InGa$_{3}$O$_{6}$ (R-3), temperature: 300, bands: hse06, carriers: electrons, doping: 19 by phonons at Γ and the response to a field (r2SCAN) => static dielectric constant used in AMSET 14.2, effective polar-optical-phonon (POP) energy 74 meV
GaSBr (P3m1) by HSE06+D3 => V/N 24 Å³/atom
wolframite-type gallium tantalate by HSE06 => calculated electronic band gap 5.2 eV [experiment: band gap 4.61 eV (powder, diffuse reflectance)]
Ta$_{3}$Os (001) surface (P4/mmm) by r2SCAN => WF 3.5 eV
K$_{3}$Ni$_{2}$SbO$_{6}$ (P6$_{3}$22) by r2SCAN+U => site magnetic moment (max.) 1.71 Bohr magnetons, magnetization 0.00 T, energy by which FM order is favored over the best competing order -1 meV per magnetic atom
monoclinic cesium rubidium hafnium oxide (CsRbHfO3) (P21/m, No. 11) by r2SCAN => formation energy per atom -2.7 eV per atom
Co5Ga8 (I41/a) by r2SCAN => calculated electronic band gap 0.0 eV
Ba2Al6SnTe12 (P4/n) by r2SCAN => magnetic moment 0.0 μB per atom
Ge$_{7}$Te$_{8}$ (P-3m1) by r2SCAN => V/N 30 Å³/atom
K$_{2}$SnCl$_{2}$F$_{2}$ (111) surface (Pnma) by r2SCAN+rVV10 => surface energy per unit area 0.2 J/m²
KTaSe$_{2}$ (P6$_{3}$/mmc), temperature: 300 by HSE06 => highest principal lattice thermal conductivity at 300 K from the Peierls–Boltzmann equation with the HSE06 hybrid functional 10.33 W/m-K, isotopically pure mean κ$_{L}$ at 300 K (HSE06, BTE) 7.99 W/m-K, 4-phonon scattering normalised by total scattering for heat-transporting modes at 300 K (phonon Boltzmann equation, HSE06 hybrid DFT) 5.7 %, Λ$_{50}$ at 300 K (phonon BTE, HSE06) 30.8 nm, phonon thermal conductivity along a at 300 K from the BTE with HSE06 force constants 10.33 W/m-K, bb component of the lattice thermal conductivity tensor at 300 K (BTE with HSE06 force constants) 10.33 W/m-K
TiTeSe (P3m1) by r2SCAN+rVV10 => shear elastic modulus 22 GPa, E 53 GPa
Cu$_{5}$Te$_{4}$ (Pmm2), wavelength: 633, thickness: 10 by r2SCAN, from the optical spectrum => plasma frequency of the Drude term 4.04 eV
Zn$_{3}$Ga$_{2}$Te$_{4}$ (136) surface (Pmm2) by r2SCAN+rVV10 => surface energy per unit area 0.5 J/m²
corundum-type vanadium(III) oxide (11-20) surface by r2SCAN => surface energy per unit area 1.5 J/m²
VBe$_{2}$C$_{2}$ (P-3m1) by r2SCAN => site magnetic moment (max.) 0.50 Bohr magnetons, magnetization 0.00 T, unsigned degree of spin polarisation at E$_{F}$ 0.00 %, energy by which FM order is favored over the best competing order -6 meV per magnetic atom